DFT (PBEsol) predicts that SrHgO2 (R-3m) (lattice parameters set to BaHgO2 values) has a static dielectric constant κ of 10.
Experimentally, unstrained BP (F-43m) has a thermal conductivity of 490 W/(m K). Experimentally, unstrained BP (cubic, F-43m) has a thermal conductivity of 500 W/(m K) (298 K). PET-OMat-S (machine-learned potential) predicts that c-BP (biaxial ε∥ = +2.4%, (001) plane) has a mean phonon thermal conductivity κph at a temperature of 300 K of 328.7 W/m·K, a κL (⊥ c, 300 K) of 329.4 W/m·K, a lattice thermal conductivity κL along c at 300 K of 327.2 W/m·K and an orientation-averaged phonon thermal conductivity at 300 K for isotopically pure material of 363.1 W/m·K.
DFT (PBE) predicts that AlYO3 (P3m1) has a hole eff. mass (directional harmonic avg.) of 1.388 mₑ.
DFT-LDA gives SrZn5 (P6/mmm) a mean density of states in a window of roughly ±0.2 eV centred on EF of 0.384 states/eV per atom.
r2SCAN meta-GGA predicts that ZrTaC2 (P4/mmm) has a mean density of states in a window of roughly ±0.2 eV centred on EF of 0.268 states/eV per atom, a ⟨vF⟩ of 7.953 10⁵ m/s, a GH of 211.0 GPa, a modulus of elasticity (Hill average) of 506.9 GPa, an elastic stiffness coefficient c11 of 542.9 GPa and an elastic stiffness coefficient c12 of 175.1 GPa.
r2SCAN meta-GGA gives ordered Sn0.25Si0.75 (Fmm2) (biaxial ε∥ = -0.5%, (001) plane) a strain-induced change in total energy of 0.534 meV/atom and a mean biaxial stress (tension positive) of -0.690 GPa.
DFT (PBEsol) predicts that t-ZrO2 (biaxial ε∥ = +2%, (001) plane) has a lowest Γ-point phonon frequency excluding acoustic modes (imaginary reported as negative) of 59.73 cm-1.
WC gives Nb2HfCN2 (I4/mmm) a mean density of states in a window of roughly ±0.2 eV centred on EF of 0.399 states/eV per atom.
Measurements on BaTiO3 (R3m) at ambient pressure find a volume of 12.84 Å³/atom (diffraction). DFT (PBEsol) gives rhombohedral BaTiO3 (at p = 2.5 GPa) a mean atomic volume of 12 Å³ per atom.
r2SCAN meta-GGA gives RuIrCuAl (P4mm) a bulk modulus of 234 GPa.
PET-OMAD-S (machine-learned potential) predicts that rock-salt HfN (Fm-3m) (at p = 3 GPa) (remark: without LO-TO splitting) has a top zone-centre optical mode of 523 cm-1.
TPSS gives CaF2 (Fm-3m) (-1.5% biaxial strain in the (001) plane) an electron band mass of 0.56 mₑ.